Simulation summary

Task: estimate the r2SCAN+rVV10 result for L12 PdCu3 (space group Pm-3m).
Answer: volume per atom 12.2 Å³ per atom
In the lab, it shows a volume of 12.56 Å³/atom (diffraction).

Q: What does r²SCAN give for Cu12IrO16P3 (space group P1, #1)?
A: The volume per atom is 11.5 Å³ per atom.

Task: estimate the r²SCAN result for B2K3O12Ta3 (space group P-62m, #189).
Answer: volume per atom 13.1 Å³ per atom
In the lab, it shows a volume of 13.02 Å³/atom (diffraction).

Task: estimate the r²SCAN result for Re3Sc2V (space group R-3m, #166).
Answer: volume per atom 16.9 Å³ per atom

Task: estimate the r²SCAN result for LaMgSb2 (space group P4/nmm, #129).
Answer: volume per atom 28.3 Å³ per atom

Q: What does HSE give for Al3BiCr4Mg4S16 (space group P2/m, #10)?
A: The volume per atom is 19.6 Å³ per atom.

Q: What does r2SCAN+rVV10 give for BrMoO4Sm (space group C2/m, #12)?
A: The volume per atom is 18.4 Å³ per atom.

Q: What does r²SCAN give for Hg2Ir2O7 (space group Fd-3m)?
A: The volume per atom is 12.1 Å³ per atom.

Task: estimate the r²SCAN result for RuSi2 (space group C2/m, #12).
Answer: volume per atom 13.9 Å³ per atom

Task: estimate the r²SCAN result for LaZn5 (space group P6/mmm, #191).
Answer: volume per atom 17.8 Å³ per atom
Experiment gives it a volume of 18.36 Å³/atom (296 K, diffraction).

Q: What does r²SCAN give for AuGe4K3 (space group Pmmn, #59)?
A: The volume per atom is 30.3 Å³ per atom.
Measurements on it find a volume of 30.13 Å³/atom (diffraction).

Task: estimate the r2SCAN+rVV10 result for Na3SbTe3 (space group P213).
Answer: volume per atom 30.9 Å³ per atom